gallium(III) phosphide (GaP), (110) surface, 11.5 Å slab
functional: GGA-PBEsol
computed bandgap energy: 1.00 eV
expt.: bulk GaP (F-43m): band gap 2.35 eV (an indirect gap, at 1.3 K)

K [Im-3m]
functional: WC
N(E) within ~0.4 eV of E_F: 0.695 states/eV per atom

ordered Ga0.25Al0.75N [Cm], (010) surface, 6.3 Å slab
functional: GGA-PBEsol
conduction band minimum below the vacuum level: 3.37 eV

δ-tungsten mononitride, (11-20) surface, 7.1 Å slab
functional: DFT-LDA
N(E) within ~0.2 eV of E_F: 0.618 states/eV per atom

RbLiSe [P4/nmm], platinum substitutional on lithium, 1-in-8 replacement
functional: r²SCAN
net μ_spin per cell: 0.999 μB
max. atomic spin moment m_s: 0.560 μB

cubic cadmium(II) sulfide [F-43m], (110) surface, 10.4 Å slab
functional: GGA-PBEsol
surface energy per unit area: 0.43 J/m²

Al2NP [P3m1], (11-20) surface, 6.9 Å slab
functional: HSE
ionization energy: 5.79 eV

orthorhombic barium dichloride [Pnma], (001) surface, 9.4 Å slab
functional: PBEsol+D3
ionization energy: 7.02 eV

TaW2N3 [P-62c], (10-10) surface, 8.7 Å slab
functional: SevenNet-0 (machine-learned potential)
surface energy per unit area: 1.34 J/m²

CsNiCl3-type caesium cadmium bromide
functional: GGA-PBEsol
volume: 33.7 Å³/atom
expt.: CsCdBr3 (P63mc): volume 34.87 Å³/atom (293 K, diffraction)

Ba3Cd2Sb4 [C2/m], (010) surface, 7.4 Å slab
functional: DFT-LDA
remark: doubtful: it includes the strain energy of another functional's geometry
surface energy per unit area: 0.70 J/m²

Zn2PI [R3m], sheet, 3 layers
functional: HSE06@PBE
remark: doubtful
conduction band minimum below the vacuum level: 3.10 eV

MgMnZn2Cl8, copper substitutional on zinc in a sheet, 1-in-6 replacement
functional: GGA-PBEsol
remark: doubtful: the moment doesn't fit the electron count, so bands are partly filled on this k-mesh
net μ_spin per cell: 15.31 μB
max. atomic spin moment m_s: 4.318 μB

PbCd5Se5Te [Cm]
functional: GGA-PBEsol
formation energy: -0.46 eV atom⁻¹

RbAuO2 [Cmcm], (100) surface, 9.4 Å slab
functional: GGA-PBEsol
conduction band minimum below the vacuum level: 2.50 eV

InAlPAs [P3m1], neutral indium vacancy, 36-site supercell
functional: GGA-PBE
average nearest-neighbor outward relaxation at the defect site: -0.374 angstrom
maximum atomic displacement in the host lattice: 0.505 angstrom

alpha-Sr2VO4 [I4/mmm], (001) surface, 6.4 Å slab
functional: GGA-PBEsol
N(E) within ~0.2 eV of E_F: 0.410 states/eV per atom
spin polarisation of the electronic states near the Fermi level: 83.98 %
max. atomic spin moment m_s: 0.687 μB

kyanite (Al2SiO5) [P-1], cadmium substitutional on aluminum (site 3 of 4), 1-in-8 replacement
functional: GGA-PBEsol
net μ_spin per cell: 0.994 μB
max. atomic spin moment m_s: 0.187 μB

silver cobaltite (AgCoO2) [R-3m], (11-20) surface, 5.7 Å slab
functional: r²SCAN
ionization energy: 4.77 eV

SiGe2N4 [P21/m], (010) surface, 7.6 Å film
functional: MS2
remark: doubtful: it includes the strain energy of another functional's geometry
surface energy per unit area: 2.36 J/m²

PdNiGe2 [Pmn21], (010) surface, 5.6 Å film
functional: GGA-PBE
N(E) within ~0.2 eV of E_F: 0.650 states/eV per atom

GaAl2P2As [Cm]
functional: LAK
remark: doubtful: it includes the strain energy of another functional's geometry
formation energy: -0.64 eV atom⁻¹

AlP, (110) film, about 10 Å thick
functional: r²SCAN
conduction band minimum below the vacuum level: 4.70 eV

WMoS2Se2 [P-6m2], neutral selenium vacancy, 24-atom supercell, elemental reference states
functional: GGA-PBE
remark: doubtful: it includes the strain energy of another functional's geometry
defect formation enthalpy ΔH_f: 2.35 eV